Calculated properties

orthorhombic Fe4ScSi2 (Pnnm)
functional: DFT (r2SCAN)
volume: 13.2 A^3/atom

rhombohedral Hg2Zr2Hf3C2N2 (R-3m)
functional: DFT-PBEsol
volume: 14.6 A^3/atom

rhombohedral KAlO2 (potassium aluminate) (R-3m)
functional: DFT (r2SCAN)
volume: 11.1 A^3/atom
lab value: KAlO2 (Pbca): volume = 14.35 Å³/atom (diffraction)

triclinic MgV2Si4O11HF (P1)
functional: r2SCAN+U
volume: 11.6 A^3/atom

Ba2Si3O8 (P21/c)
functional: DFT (r2SCAN)
volume: 15.8 A^3/atom
lab value: volume = 15.64 Å³/atom (diffraction)

monoclinic Ba3PdV4P8O32 (C2)
functional: r2SCAN+U
volume: 13.4 A^3/atom

orthorhombic GaAu2Ge3As (Pmma)
functional: DFT (r2SCAN)
volume: 21.6 A^3/atom

tetragonal BeNiCoSi (P4/nmm)
functional: DFT (r2SCAN)
volume: 9.7 A^3/atom

hexagonal AlNiLa3S7 (P63)
functional: DFT (r2SCAN)
volume: 22.7 A^3/atom

Mg2RuIrSi2 (P-4m2)
functional: DFT (r2SCAN)
volume: 16.5 A^3/atom

CuCdGeO4 (P4122)
functional: hybrid DFT (HSE06)
volume: 11.5 A^3/atom

triclinic InMn7Ag7SmF48 (P1)
functional: r2SCAN+U
volume: 13.2 A^3/atom

orthorhombic ThLi2Te3 (Fddd)
functional: DFT (r2SCAN)
volume: 30.0 A^3/atom

tetragonal Os12CsSi10Sb2 (P4/mmm)
functional: DFT (r2SCAN)
volume: 15.9 A^3/atom

cubic TaAg3Te4 (P-43m)
functional: r2SCAN+rVV10
volume: 32.0 A^3/atom

HfV2O7 (Pa-3)
functional: hybrid DFT (HSE06)
volume: 17.4 A^3/atom
lab value: volume = 16.77 Å³/atom (diffraction)